Calculated properties

Formula & Symmetry & Case & Functional & Result & experiment \\
\hline
CdI2-type FeCl₂ & - & - & rev-vdW-DF2 & net moment 0.0 μB/atom & FeCl2 (R-3m): saturation moment per atom = 1.467 μB (single crystal, in a saturating field, 4.2 K, saturation magnetisation above the metamagnetic transition) \\
Y4Co16B3C & P-6m2 & - & DFT (PBE) & net moment 0.6 μB/atom & - \\
alpha-SnO & P4/nmm & +2% biaxial strain in the (001) plane, other dimensions held & r2SCAN+D3(BJ) & mean in-plane stress, positive in tension 3.752 GPa & - \\
NiHg & Pm3̄m & - & DFT (PBEsol) & lattice constant a 3.098 Å; density 14.48 g/cm³; mean distance to the nearest neighbour 2.683 Å & NiHg (AuCu (L1_0) type, P4/mmm): density = 15.4 g/cm³ (X-ray density, X-ray diffraction) \\